DFT results

1T-iron dichloride (P3̄m1) | rev-vdW-DF2 | volume 20.1 Å³ per atom; vs observed: FeCl2 (R-3m): volume = 21.91 Å³/atom (diffraction)
WMo2S6 (Cm) | MACE-MPA-0+D3(BJ) (machine-learned potential) | volume 17.6 Å³ per atom
tetragonal Ba₂TiNbO₆ (P4/mmm) | DFT-PBE | volume 13.6 Å³ per atom
orthorhombic WMoIrPt (Pmm2) | DFT-r2SCAN | volume 15.0 Å³ per atom
monoclinic AuTeI (P2₁/c) | rev-vdW-DF2 | volume 34.0 Å³ per atom; vs observed: volume = 32.36 Å³/atom (diffraction)
hexagonal MgSnSeTe (P6̄m2), under 1.5 GPa | rev-vdW-DF2 | volume 34.1 Å³ per atom
NiAgCu2 (R3m) | SevenNet-l3i5 (machine-learned potential) | volume 13.4 Å³ per atom
monoclinic Mg₂Sb₂O₇ (C2/m) | LAK | volume 13.7 Å³ per atom